Calculated properties

r2SCAN+D3(BJ)-ATM gives Ge substituting for P (site 3 of 3) in As1 Nb3 P3 Ta1 [Cm] (1/9 substitution) (remark: doubtful: it includes the strain energy of another functional's geometry) a substitution energy of 1.95 eV.
In experiments on Cu (Fm-3m), the mean surface energy is 1.67 J/m² (near melting point). PBE+D3(BJ) gives a (001) slab of copper (Cu) (7.1 Å thick film) a surface energy σ of 2.35 J m-2.
DFT (PBEsol) predicts that As substituting for Ge in ordered Si0.5Ge0.5 [R-3m] (-1% (0001) biaxial strain ({111} of the parent cubic lattice), 1 out of 14 replaced) has a lattice parameter a of 3.893 Å, a lattice constant c of 19.36 Å, a mean dopant–neighbour distance over the 4 closest atoms of 2.447 Å and an atomic volume change ΔΩ/Ω0 of 0.288 %.
DFT (PBE) predicts that the strontium calcium platinum oxide SrCaPt6O8 [Pm-3] has a D(E) averaged from about 0.4 eV below to about 0.4 eV above EF of 0.216 states/eV per atom and a mixing energy relative to CaPt3O4 and SrPt3O4 in the Pm-3n structure of -5.863 meV atom⁻¹.
DFT (PBEsol) predicts that the nickel copper silicide NiCuSi [F-43m] has a volume per atom of 12.9 Å³ per atom.
DFT (PBEsol) predicts that Ag substituting for Co in fluorite-type CoSi2 [Fm-3m] (1 in 8) has a lattice parameter a of 5.378 Å, a mean dopant–neighbour distance over the 8 closest atoms of 2.499 Å and an atomic volume change ΔΩ/Ω0 of 3.788 %.
PBE+D3(BJ) predicts that Cd substituting for Al in lithium aluminum disulfide (LiAlS2) [P3m1] (1/9 substitution) (remark: doubtful: it includes the strain energy of another functional's geometry) has a substitution energy of 1.62 eV.
rVV10 predicts that a two-dimensional (2D) nanosheet of Al1 B3 P4 [C2/m] (1L) has an electron affinity of 4.94 eV.
DFT (PBEsol) predicts that Be2GaTi3 intermetallic [P-3m1] has a lattice parameter a of 4.228 Å, a lattice constant c of 5.193 Å, a crystallographic density Dx of 4.780 g/cm³, a nearest-neighbor distance averaged over all atoms of 2.552 Å and a minimum nearest-neighbour distance of 2.531 Å.
DFT-LDA gives Hg2 Se1 Te2 Zn1(100) [I-4m2] (9.0 Å thick film) a computed VBM–CBM gap of 0.85 eV.
DFT (PBE) gives the (100) surface of Tl2CdSnTe4 [I-42m] (8.7 Å film) an electron affinity of 4.31 eV.
DFT (PBE) predicts that MgZnH3F [Cm] has a hole eff. mass (directional harmonic avg.) of 0.720 mₑ.
DFT (PBEsol) predicts that a neutral Nb vacancy in tantalum niobium nitride TaNb2N3 [P-6m2] (24-atom supercell) has a mean outward relaxation of the nearest neighbours around the defect of 0.086 Å and a maximum host-atom displacement of 0.116 Å.
PBE+D3(BJ) gives a sheet of CaBiS2F an electron affinity of 4.18 eV.
DFT-LDA predicts that Al1 As1 B1 N1(010) [Cm] (3.9 Å thick film) has an electron work function of 4.46 eV.
When In0.5Al0.5P (alloy, F-43m) is measured, the smallest direct gap is 2.69 eV (film, 5 K). HSEsol gives ordered In0.5Al0.5P [R3m] a computed maximum bandgap in the neighbourhood of the Fermi energy of 1.783 eV and a computed gap between the highest occupied and lowest unoccupied levels of 1.783 eV.
PET-OMAD-S (machine-learned potential) predicts that chalcopyrite lithium indium telluride has a volume per atom of 32.4 Å³ per atom.
DFT-LDA predicts that the (11-20) surface of MgZnO2 [P3m1] (9.8 Å film) (remark: doubtful: it includes the strain energy of another functional's geometry) has a surface energy σ of 1.43 J m-2.
DFT (PBEsol) predicts that O substituting for N in ordered W0.5Mo0.5N [P63/mmc] (dopant: O, 6.25%) has a lattice parameter a of 2.842 Å, a lattice constant c of 11.42 Å, a mean dopant–neighbour distance over the 6 closest atoms of 2.231 Å and an atomic volume change ΔΩ/Ω0 of 0.433 %.
Experiment gives Fe (Im-3m) a mean surface energy of 1.95 J/m² (in ultra high vacuum or helium). DFT (PBE) predicts that bcc iron(001) [Im-3m] (14.2 Å thick film) has a surface energy σ of 2.52 J m-2.
DFT (PBEsol) predicts that a neutral In vacancy (site 2 of 3) in ordered In0.5Ga0.5N [P3m1] (36-atom supercell) has a net spin magnetization integrated over the cell of 3 μ_B and a maximum site-projected spin moment of 0.481 μ_B.
DFT-LDA gives a sheet of GeSb2Te4 [R3m] (1 layer) (remark: doubtful: it includes the strain energy of another functional's geometry) a formation energy of -0.04 eV/atom.
r2SCAN meta-GGA gives indium arsenide (InAs) a highest Gamma-point phonon wavenumber of the calculated cell of 210.9 1/cm.
r2SCAN meta-GGA predicts that the (100) surface of Ag2InGaSe4 [I-4] (12.0 Å film) has a surface energy σ of 0.61 J m-2.
DFT (PBEsol) gives a two-dimensional (2D) nanosheet of Al1 Ga10 In1 Se2 Te10 (remark: doubtful) a VBM depth below vacuum of 5.27 eV.
MACE-MPA-0 (machine-learned potential) predicts that Co2 Ge3 Pd1 Pt1 Si1 [Pm] has a formation energy of -0.41 eV/atom.
r2SCAN meta-GGA gives KNaSb2O6 [R3] a formation energy of -1.83 eV/atom.
r2SCAN meta-GGA predicts that ordered MnSi0.5Ge0.5(100) [P21] (4.6 Å thick film) (remark: doubtful: it includes the strain energy of another functional's geometry) has a surface energy σ of 1.24 J m-2.
DFT (PBEsol) gives the (001) surface of Mg2Ag [I4/mmm] (20.2 Å film) an electron work function of 3.32 eV.
PET-OMAD-S+D3(BJ) (machine-learned potential) predicts that a two-dimensional (2D) nanosheet of Ga1 In1 S1 Se1 [R3m] (1L) has a formation energy of -0.45 eV/atom.
DFT-LDA predicts that BaSrTiSnO6 [Pmm2] (remark: doubtful) has a CBM effective mass of 0.67 mₑ.
Experimentally, BiI3 (6-layer polytype, R-3) has a band gap of 2.8 eV (film, 1 layer, scanning tunnelling spectroscopy). PBE0@PBE predicts that a two-dimensional (2D) nanosheet of rhombohedral bismuth triiodide (layer count 2) has a computed VBM–CBM gap of 3.84 eV.